Simulation summary

We ran HSE06 hybrid DFT on monoclinic GaMgSiN₃ (Cc, #9) (+2% biaxial strain in the (001) plane) and found that its theoretical band gap is 4.6 eV.

When rhombohedral Ag₂ScNaCl₆ (R3, #146) (at 3 GPa) is calculated with DD-r2SCANH, the theoretical band gap is 5.6 eV.

When cubic TaTe₂ (Pa3̄, #205) is calculated with LDA (VWN), the theoretical band gap is 0.0 eV. As measured, TaTe2 (C2/m) has a band gap of 0 eV (metallic, no gap).

When cubic AlPt₇ (Fm3̄m, #225) (at 6 GPa) is calculated with r2SCAN meta-GGA, the theoretical band gap is 0.0 eV.

We ran HSE06 hybrid DFT on Ti2FePdSb2 (I-42d) (at 5 GPa) and found that its theoretical band gap is 1.2 eV.

When Al3In3Se2S4 (P1) is calculated with PBE0, the theoretical band gap is 1.4 eV.

When triclinic C₂₄H₅₆BiI₉N₄ (P1̄, #2) (+3% uniaxial strain along [010], other dimensions held) is calculated with DFT (PBEsol), the theoretical band gap is 2.1 eV. Experiment gives unstrained C24H56BiI9N4 (P-1) an optical gap of 1.58 eV (absorption onset).

We ran r2SCAN+rVV10 on triclinic C₄H₁₀N₄Se₂ (P1̄, #2) (at 4 GPa) and found that its theoretical band gap is 3.0 eV.